Compound; Space group; Case; lab value; Functional; Remark; Computed VBM–CBM gap [eV]
BiInSe3; -; sheet, +1.2% uniaxial strain in its plane, at right angles to a shortest lattice vector; -; HSE06@PBE; -; 1.15
Mg4AuBi2Sb3; Pm; +2.4% uniaxial strain along [100], other dimensions held; -; PBE; -; 0.00
PtNiSi2; P4mm; +3% uniaxial strain along [100], other dimensions held; -; PBEsol; -; 0.00
ordered WS0.75Se1.25; P3m1; -; -; HSE06@PBE; -; 1.19
ordered Sc0.75Ga0.25N; P4/mmm; +2.4% shear strain between [100] and [001]; -; PBE; -; 0.19
h-ScN; P63/mmc; -; ScN (Fm-3m): band gap = 0.9 eV; PBE; -; 0.46
In2Ga3N5; C2; -; In2Ga3N5 (alloy, P63mc): band gap = 2.05 eV (film, optical transmission); HSE06@PBE; -; 1.74
ScBiO3; R3c; -; -; AM05; -; 3.14
ScIrSb; P-62m; -; -; PBEsol; -; 0.00
ordered Ta0.5Nb0.5N; Imm2; -; -; revTPSS; -; 0.40
Si2GeSb4; P2_1/m; -; -; PBE; -; 0.00
Bi2Sb2Se3Te3; Cm; -; -; HSE03; doubtful: the step to a band edge, which was taken from another method's bands, may not hold here; 0.20
Mg2CdO3; Immm; -; -; optB88-vdW; -; 1.69
A-type Lu2O3; P-3m1; -; Lu2O3 (cubic, Ia-3): band gap = 5.8 eV; LAK; -; 4.92
Sn2Si5Ge7; Imm2; Imm2 order with 48% unlike pairs; -; B3LYP; -; 1.39
RuFe2Ni; P4/mmm; +3% uniaxial strain along [001]; -; PBE; -; 0.00
PbZrO3; P4mm; -; -; r2SCAN+rVV10; -; 2.53
KYMo2O6; P4/mmm; -; -; PBE; -; 0.00
KBr; Fm-3m; on the lattice of KI; unstrained KBr (Fm-3m): band gap = 7.6 eV; PBEsol; -; 3.90
BaPbTi2O6; Pm; -; -; PBE; -; 1.93
pyrophanite (MnTiO3); R-3; +1% uniaxial strain along [0001]; -; SCAN; -; 1.71
FeMg3S8; R-3; -4.5% biaxial strain in the (11-20) plane, other dimensions held; -; PBE; -; 0.35
BiAlO3; R3m; +3% biaxial strain in the (0001) plane; -; PBE0@PBE; -; 4.76
ZrSi3O8; P3m1; -; -; HSE06; -; 6.06
CsBiRe2O8; P-3m1; -1.5% biaxial strain in the (0001) plane; -; r2SCAN; -; 0.00
ordered Ge0.75Sn0.25O2; C2/m; -; -; PBEsol; -; 1.28
klockmannite CuSe; P6_3/mmc; +3% biaxial strain in the (0001) plane, other dimensions held; -; PBE+D4; -; 0.00
MnAu2; I4/mmm; -1.5% biaxial strain in the (001) plane; -; PBEsol; -; 0.00
WCrO6; -; 2D sheet, on the lattice of WMoO6; -; PBE+U; doubtful; 0.81
WRuCuAl; Pmmm; -; -; PBEsol; -; 0.00
SnS; Pnma; +2% uniaxial strain along [001]; unstrained SnS (Pnma): band gap = 1.09 eV; GW (G₀W₀@PBE); doubtful: the k-points may have missed a band edge, or a crossing of bands; 0.84
RhIrNiAl; R3m; -; -; optB88-vdW; -; 0.00